Computed values

Compound, Space group, experiment, Functional, Result
Pt2CdZn, Pmmm, -, PBEsol, formation energy -0.4 eV per atom
Heusler InCu2Lu, -, volume 17.24 Å³/atom (diffraction), r2SCAN+SOC, volume 17 Å³ per atom